DFT results

copper monoxide (P4_2/mmc, #131)
functional: PET-OMat-S (machine-learned potential)
average volume per atom: 11.1 Å³ per atom
measured: CuO (C2/c): volume 10.13 Å³/atom (diffraction)

TaVTe4Se4 (P2, #3)
functional: PBE
average volume per atom: 26.0 Å³ per atom

Zr-V-Re compound Zr2VRe3 (P6_3/mmc, #194)
functional: PBE
average volume per atom: 17.3 Å³ per atom

Ti4CN3 (Pm-3m, #221)
functional: r2SCAN+rVV10
average volume per atom: 9.6 Å³ per atom